PBE run on SiC in R-3m finished: atomic volume = 11 Å³/atom [expt.: SiC (R3m): volume = 10.33 Å³/atom (diffraction)]
Stillinger-Weber (force field) run on Cd4HgTe5 in Imm2 finished: atomic volume = 34 Å³/atom
r2SCAN+D3(BJ) run on WSeTe in P-3m1 finished: computed E_gap = 0.8 eV
PBEsol run on Mg2CdZnO4 in C2/m, +2% biaxial strain in the (100) plane, other dimensions held finished: mean in-plane stress σ_∥ (positive = tensile) = 6.766 GPa
r2SCAN+rVV10 run on MnNbO4 in Cmmm (remark: not the ground state) finished: maximum spin magnetic moment on a single atom = 3.718 μ_B
HSE06@PBE run on Tl2In2IClBr2 in P4mm, -1.2% uniaxial strain along [110] finished: computed E_gap = 2.1 eV
PBEsol run on WMn in Cmm2 finished: lattice parameter a = 3.121 Å, unit-cell edge length b = 4.248 Å, unit-cell parameter c = 12.12 Å, density = 14.81 g/cc, mean nearest-neighbor separation = 2.482 Å, smallest separation between any tungsten atom and another atom = 2.550 Å
rigid-ion Morse (force field) run on gahnite (ZnAl2O4), -1.5% biaxial strain in the (001) plane finished: atomic volume = 9 Å³/atom [expt.: unstrained ZnAl2O4 (Fd-3m): volume = 9.44 Å³/atom (diffraction)]
rev-vdW-DF2 run on Sn2FeNbO6 in Pmm2, +0.8% uniaxial strain along [010] finished: atomic volume = 14 Å³/atom
PBE run on PdV2S4Se2, nanosheet, on the lattice of PdTa2S4Se2 finished: electron work function = 5.7 eV
PBEsol run on Si2CSn in Pmm2, at 10 GPa finished: electronic density of states near the Fermi level (within about 0.2 eV) = 0.232 states/eV per atom, avg. Fermi velocity v_F = 8.660 10⁵ m/s
r2SCAN run on PbCu2S2 in I4/mmm (remark: doubtful) finished: Debye temperature from elastic wave velocities = 230.2 K
LDA+U run on AlVO2Se2 in P-6m2 finished: maximum spin magnetic moment on a single atom = 1.131 μ_B
LDA run on Ge2SSe in Pmn2_1 finished: atomic volume = 20 Å³/atom
PBE run on Zr7Nb2 in P-6m2 finished: electronic density of states near the Fermi level (within about 0.2 eV) = 1.200 states/eV per atom
PET-OMat-S (machine-learned potential) run on CdZn3SeTe3 in P4/mmm (remark: without LO-TO splitting) finished: highest Γ-point phonon frequency = 148 cm-1